Computed values

Compound	Symmetry	System	Functional	Calculated energy band gap [eV]	measured
tetragonal LaOBr (lanthanum oxybromide)	P4/nmm	(100) surface plane, 12.3 Å film	HSE06	5.0	bulk LaOBr (P4/nmm): band gap = 5.35 eV (powder, diffuse reflectance)